First-principles data

At the DFT-PBE level, Cs3SF (space group Pnma) shows a cell volume per atom of 37.9 A^3/atom. At the DFT-r2SCAN level, Ba2TiMoO6 (space group Fm-3m) shows a cell volume per atom of 13.0 A^3/atom. At the HSEsol level, F₅RbTl₄ (space group I4/mmm) shows a cell volume per atom of 21.8 A^3/atom. At the DFT-r2SCAN level, SrAlF5 (space group Cmcm) shows a cell volume per atom of 13.1 A^3/atom. Experiment gives SrAlF5 (P21/c) a volume of 12.76 Å³/atom (295 K, diffraction). At the r2SCAN+rVV10 level, CuH₄O₄Zn (space group P1) shows a cell volume per atom of 8.3 A^3/atom. At the DFT-r2SCAN level, KAg2F4 (space group I4/mmm) shows a cell volume per atom of 16.9 A^3/atom. According to DFT-r2SCAN, CrLi₂O₄V (space group P4₁22) has a cell volume per atom of 8.7 A^3/atom. According to r2SCAN+rVV10, BrIZr (space group R-3m) has a cell volume per atom of 27.9 A^3/atom.